First-principles data

Formula  Symmetry  Case  Method  Remark  Highest zone-center phonon [cm-1]  experiment
YMgAsO  P4/nmm, no. 129  -  MACE-MPA-0 (machine-learned potential)  without LO-TO splitting  421  -
Co2NiIn  P4/mmm, no. 123  -  MACE-MPA-0 (machine-learned potential)  doubtful: it relaxed to a cell whose proportions differ from the given one's by over 8%; without LO-TO splitting  231  -
VNi  P4/mmm, no. 123  -  PBEsol  without LO-TO splitting  286  -
RbMg4PAs2  P4/mmm  -  PBEsol  without LO-TO splitting  319  -
BaBe2NiB2O6F2  P-3  -  PET-OMat-S (machine-learned potential)  without LO-TO splitting  1222  -
CsCrAs2S7  C2, no. 5  -  SevenNet-l3i5 (machine-learned potential)  not the ground state; without LO-TO splitting  403  -
Li4RhO4  I4/m, no. 87  -  PBEsol  without LO-TO splitting  662  -
beta-InSe  -  +2% uniaxial deformation along [0001], cell otherwise fixed  LDA  without LO-TO splitting  234  unstrained InSe (P63/mmc): highest zone-centre phonon = 226.7 cm⁻¹ (single crystal, Raman)
TiNbMo5  Fmm2, no. 42  -  MACE-MPA-0 (machine-learned potential)  without LO-TO splitting  232  -
Ba2Sc2O5  P21/c, no. 14  -  SevenNet-l3i5 (machine-learned potential)  without LO-TO splitting  750  -
L10 FeNi  -  at 8 GPa  EAM (force field)  without LO-TO splitting  552  -
Na2Bi2O2SSe  P4mm, no. 99  -  rev-vdW-DF2  without LO-TO splitting  429  -
Ta5Ga2C3  R-3m, no. 166  -  PET-OMat-S (machine-learned potential)  without LO-TO splitting  664  -
Ba3Mg2Cu2As4  P-3m1  -  PBEsol  without LO-TO splitting  281  -
Sc6ZrSnO2  Cm, no. 8  -  PBEsol  without LO-TO splitting  487  -
RuNi3Al4  P4/mmm  -  r2SCAN  without LO-TO splitting  429  -
MgCu2SiSe4  I-42m  -  PET-OMAD-S (machine-learned potential)  without LO-TO splitting  407  -
TaMnIrNi  Pmmm, no. 47  -  PBEsol  without LO-TO splitting  258  -
YCuS2  C2/m, no. 12  -  PET-OMAD-S (machine-learned potential)  without LO-TO splitting  339  -
AlB5N6  P3m1, no. 156  at 9 GPa  PBEsol  without LO-TO splitting  1274  -
TaTcIrAl  P42/mmc, no. 131  -  PET-OMAD-S (machine-learned potential)  without LO-TO splitting  342  -
C8H4N2Se2  P21/c, no. 14  at 1 GPa  r2SCAN+D3(BJ)  without LO-TO splitting  3221  -
RbZn2Br5  C2, no. 5  -  PET-MAD-S 1.6 (machine-learned potential)  without LO-TO splitting  257  -
Cu4AgGa  Cmmm, no. 65  -  PBEsol  without LO-TO splitting  237  -